First-principles data

* ordered CuGa₀.₅Al₀.₅Te₂ in I-4, #82: DD-r²SCANH with spin-orbit coupling calculated band gap 1.35 eV; vs lab value: CuGa0.5Al0.5Te2 (alloy, I-42d): band gap 1.45 eV (nanostructure)
* SrCaYBiO₆ in P-1, #2: HSE06 calculated lowest direct bandgap 4.00 eV, calculated energy gap including spin-orbit interaction 3.85 eV
* Y5UN6 in C2/m: r²SCAN volume 14.5 Å³ per atom
* Pt₅Te₄ in P2₁/c, #14, carbon interstitial: r²SCAN Eb of one added C atom -3.27 eV, ΔV on adding one C atom 14.5 Å3, total magnetic moment of the cell with one extra C atom relative to the pristine cell 0.00 μ_B
* Gd2Rh2Pb in Cmmm: r²SCAN+rVV10 volume 22.4 Å³ per atom
* Sc₂NiAl₈ in P4/mmm, #123, (112) facet, spin polarization neglected: r²SCAN specific surface energy 1.52 J m⁻²
* La₄Co₂Sn₅ in C2/m, #12, (20-1) facet: the study of a molecule's splitting in DFT (r²SCAN, on a path from the gas that only a learned potential relaxed) (remark: on (20−1)) r²SCAN barrier height Eb for dissociative chemisorption of gaseous H₂O 0.00 eV
* CaFeO2 in P-421m: r²SCAN+U net magnetic moment μ 0.00 Bohr magnetons per atom
* MnCo5 in Cmmm: r²SCAN heat of formation 0.00 eV per atom
* tin sesquioxide (Sn₂O₃) in R-3, #148: optB86b-vdW D_calc 5.53 g/cm³, formation energy ΔEcp relative to the most competing phases 49 meV/atom
* CaInBr₃ in Cmcm, #63, gap: G0W0: the Bethe-Salpeter equation (on r²SCAN's bands) BSE-calculated electron–hole binding energy of the lowest-lying spin-singlet exciton 0.475 eV, splitting between the lowest singlet and the first non-dark singlet 68 meV, ΔEST 802.5 meV
* ZrCoSi in Pnma, #62, double counting: fixed, kelvin: 600: r²SCAN+DMFT at 600 K with a fixed double counting, paramagnetic DMFT gap in the paramagnetic phase 0.0 eV, largest long-lived local moment along one axis in paramagnetic DMFT 0.16 μ_B
* CoPdSi in Pnma: r²SCAN bulk elastic modulus 201 GPa
* Ca₇PbZn₂₄O₃₂ in P1, #1, (1-11) facet: r²SCAN specific surface energy 0.71 J m⁻²
* ZrPd2Cu in I4/mmm: r²SCAN D_calc 9.84 g/cm³, formation energy ΔEcp relative to the most competing phases 23 meV/atom, E_coh 5.06 eV per atom, Fermi-level density of states 0.39 per eV per atom
* Y₆C₂N in C2/m, #12, (40-1) facet: r²SCAN specific surface energy 1.04 J m⁻²
* As₂Te₂Se in R-3m, #166: r²SCAN+rVV10 bulk elastic modulus 36 GPa
* In2Zr3Te6 in C2/m, (10-1) surface: r²SCAN+rVV10 work function Φ 4.08 eV
* Mg₈Hg₃MoS₁₂ in P1, #1: r²SCAN D_calc 3.78 g/cm³, formation energy ΔEcp relative to the most competing phases 182 meV/atom, E_coh 3.44 eV per atom
* ordered AlSb₀.₅P₀.₅ in P-4m2, #115: G0W0 with spin-orbit coupling calculated band gap 1.38 eV
* Sr12Co6Si11O39(CO3) in P1: r²SCAN+U volume 13.9 Å³ per atom
* La₂Co₂Ag in Cmmm, #65: r²SCAN equilibrium crystal shape (ECS) elongation 1.02, flatness of the Wulff construction 1.391, area fraction of the dominant facet family in the Wulff shape 20 %, area-weighted mean surface energy from the Wulff construction 0.96 J m⁻², formation energy of a 5 nm nanoparticle 0.087 eV per atom, sphericity of the equilibrium crystal shape 0.93
* KCd₂Sb₂ in P4/nmm, #129, (103) facet: r²SCAN+rVV10 specific surface energy 0.49 J m⁻²
* MgBe2Te3 in Cmc21, (100) surface: r²SCAN ionisation energy 5.95 eV
* ZrAsSe in P4/nmm, #129: r²SCAN heat of formation -1.19 eV per atom
* CrB11S12O54 in P1: r²SCAN+rVV10 volume 10.7 Å³ per atom
* Y₃CuO in Cmcm, #63: GGA-PBEsol net magnetic moment μ 0.00 Bohr magnetons per atom
* L12 TiCo₃: r²SCAN heat of formation -0.16 eV per atom
* LiMgAlH₆ in P321, #150: HSE06 volume 8.8 Å³ per atom
* AgZnGaTe₃ in C222₁, #20: a calculation of effective masses (r²SCAN on HSE06's structure, without spin-orbit coupling) smallest principal value of the conduction-band effective mass tensor 0.10 m₀, heaviest principal electron mass 0.11 m₀, electron DOS mass 0.09 m₀, interband spacing to the next-higher band at the electron band edge 0.93 eV, minimum energy separation to the next conduction band for states near the CBM 0.85 eV, splitting between the spin-up and spin-down conduction band minima 0.00 eV
* Cu13Si2 in P-1: RPBE CH₃ adsorption energy (RPBE) 0.79 eV
* MgPtIn in Pnma, #62: r²SCAN+rVV10 modulus of elasticity in shear 25 GPa, Young modulus 69 GPa